Formula, Symmetry, System, Method, Remark, Result, measured
amorphous oxide with a metal composition of In:Ga:Zn = 3:1:1, -, "O atom (bonded to 4 In at 2.09 to 2.48 Å), defect-free, quenched sample 4", LAK on r2SCAN geometries, such values missed their lab check; a learned potential made the glass, oxygen-17 quadrupolar coupling C_Q -2.59 MHz, -
bare W(110), -, "reaction EtSH → C2H5S* + H* (by C-H scission; EtSH = ethanethiol), 1.13 nm² cell, gas at 10 Pa", transition-state theory on optB88-vdW//r2SCAN+rVV10, r2SCAN+rVV10 missed its lab check on sticking probabilities; with estimated vibrations, log10(k/s⁻¹) from the adsorbed state at 250 °C 6.2, -
Al(iPr-amd)(CH3) adsorbed on Co(0001), -, "iPr-amd: N,N'-diisopropylacetamidinate", rev-vdW-DF2, -, net Bader charge of the adsorbate 0.60 e; work function change upon adsorption at one adsorbate per 1.33 nm² -1.20 eV; highest-frequency harmonic mode of the adsorbate 3035 cm^-1, -
a-InGaZnO4 (cooling rate 270 K/ps), -, "In atom (bonded to 5 O; 2.80 Å from the defect) at an O vacancy holding one H (charge -1; as H on metal; the missing O was bonded to 2 In and 1 Ga; nearest metals Zn at 1.5 Å, In at 1.9 Å, Zn at 2.1 Å, Zn at 2.6 Å and Ga at 3.0 Å)", HSE06 on r2SCAN geometries, "such values missed their lab check, which had only other elements; a learned potential made the glass; metals trap two of the electrons, and in HSE06 such forms are almost never as stable as charge +1; includes a lasting rearrangement of the glass", ¹¹⁵In NQCC (C_Q) 197 MHz, -
cubic NiAl, No. 221, "(210) surface, outer planes as cut: Ni/Al/Ni/Al at depths of 0.0/0.6/1.3/1.9 Å", optB88-vdW//rev-vdW-DF2, not checked against measurements, WF 4.78 eV, "NiAl (CsCl structure (B2), Pm-3m): work function 4.81 eV ((110) face, photoemission low-energy cutoff)"
"Sc-substituted AlN in the layered hexagonal phase, kept flat, with Sc at 33.3% cation-site occupancy", -, "clamped to the wurtzite phase's (0001) plane at -2% biaxial strain, one quasi-random Al32Sc16N48 cell", GGA-PBEsol, not checked against measurements, a-axis length 3.203 Å; unit-cell edge c 4.551 Å, -
Gd-doped polar orthorhombic ZrO2 (Pca2₁) with Gd on 6.25% of cation sites and charge-compensating vacancies on 1.56% of O sites, -, "(001) film at -3% biaxial strain, one quasi-random Zr30Gd2O63 cell, uniform polarization reversal with the polar and spacer layers swapping roles", HSE06 on r2SCAN+rVV10 geometries, 4f levels left out, calculated band-gap energy (at the transition state) 5.36 eV, -
Cu, Fm-3m, "free-standing 0.72 nm thick (100) film, 4 atomic layers, with 7.8 Cl atoms/nm² adsorbed in an ordered layer on the top face", r²SCAN, this method missed its lab check on elements' work functions, mean work function φ (upper and lower surfaces) 4.91 eV, -
amorphous ternary oxide containing indium and gallium in a mole ratio of 2 to 1, -, "O atom (bonded to 2 In and 1 Ga; 2.74 Å from the defect) at an O vacancy (charge +2; the missing O was bonded to 1 In and 2 Ga; nearest metals Ga at 2.3 Å, Ga at 2.4 Å, In at 2.4 Å, Ga at 3.1 Å and Ga at 3.1 Å)", r²SCAN, such values missed their lab check; a learned potential made the glass; the structure isn't a minimum in HSE06; includes a lasting rearrangement of the glass, oxygen-17 quadrupolar coupling C_Q 5.77 MHz; EFG tensor asymmetry 0.38, -
a-SiO2 (4.1 OH/nm²), -, "(cyclopentadienyl)indium adsorbed on a full inhibitor layer of (dimethylamino)trimethylsilane (bound by SiMe3(NMe2) + H* → SiC3H9* + C2H7N; 2.8 per nm²), less one molecule per cell,, 1.45 nm² cell", rev-vdW-DF2//r2SCAN+rVV10, not checked against measurements; one patch of a glass that a learned potential made; the slab has a lower form, E_ads of the molecule (negative = bound) -0.54 eV, -
beta-Si3N4, P63/m, "Sb on Si's site, net spin 0 μB at charge -1 and 1 μB at charge -2", HSE, it has rearranged away from the named sites; such energies were too low in their lab check, Franck-Condon photoionization energy for electron release from charge -2 1.78 eV; vertical emission energy for radiative capture of a hole by the defect in charge state -2 3.99 eV, -
second transition state in the aqueous cleavage of the Mo-O bond of MoO2(OH)-OMoO2OH (a cluster model of MoO3) by NH2OH (by its O), -, "3 further explicit waters, etchant at 1 mol/L, a path on which the metal first binds the new group; at this point: Mo-O breaks and H transfer", ωB97M-V/SMD//B3LYP-D4, -, WBI(Mo–O_leaving) 0.04; partial charge on the central Mo from IAO population analysis 1.91 e; IAO-derived partial atomic charge on the O being displaced -0.78 e, -